Simulation summary

We ran PET-OMAD-S (machine-learned potential) on rock-salt YS (Fm-3m) (+0.8% biaxial strain parallel to (001)) and found that its volume is 20.6 Å³/atom. Measurements on unstrained YS (Fm-3m) find a volume of 20.65 Å³/atom (diffraction).
When RbBiS2 (R-3m) is calculated with GGA-PBEsol, the lowest optical phonon at the zone centre (negative if imaginary) is 53.57 cm⁻¹, the mean lattice thermal conductivity at 300 K is 1.841 W/(m K), the lattice thermal conductivity across the c axis at 300 K is 2.015 W/(m K) and the mean lattice thermal conductivity at 300 K with a single isotope of each element is 1.844 W/(m K).
When YTaO4 (I-4m2) is calculated with GGA-PBEsol (remark: doubtful: the cell is unstable against strain in DFT), the elastic constant C11 is 348.3 GPa, the elastic constant C12 is 95.85 GPa, the elastic constant C13 is 124.1 GPa, the elastic constant C33 is 201.2 GPa and the elastic constant C44 is -239.1 GPa.
When rhombohedral perovskite LaAlO3 is calculated with HSE06@PBE, the calculated smallest direct gap is 5.789 eV. Measurements on it find a band gap of 5.5 eV (rhombohedral perovskite, single crystal, 300 K, VUV optical absorption).
When NbVC (P3m1) is calculated with optB86b-vdW, the density of states within about 0.2 eV of the Fermi level is 0.577 states/eV per atom and the mean Fermi velocity is 2.309 10⁵ m/s.
When KCdP (P4/nmm) is calculated with WC, the mean electron mass is 0.11 m_e.
When zinc-blende ZnSe (F-43m) is calculated with HSE06, the calculated band gap is 2.50 eV. In experiments on it, the band gap is 2.7 eV (p-type).
When VWCN (P3m1) is calculated with GGA-PBEsol (remark: doubtful), the resistivity from phonons at 300 K (in the basal plane) is 22.93 μΩ cm, the resistivity from phonons at 300 K (along c) is 22.49 μΩ cm, the electron-phonon coupling constant λ is 0.120 and the electrons' mean free path at 300 K is 15.63 nm.
When diamond cubic Si is calculated with modified Tersoff (force field), the volume is 20.0 Å³/atom. In experiments on it, the volume is 20.02 Å³/atom (300 K, diffraction).
When matlockite-type BaFCl (P4/nmm) is calculated with PET-OMAD-S (machine-learned potential) (remark: without LO-TO splitting), the top optical phonon is 276 cm-1.
We ran revPBE on LaRhSi3 (I4mm) and found that its density of states within about 0.2 eV of the Fermi level is 0.351 states/eV per atom.
When NaI (Fm-3m) (at a pressure of 1 GPa) is calculated with GGA-PBE, the hole mass (harmonic mean over directions) is 0.762 m_e.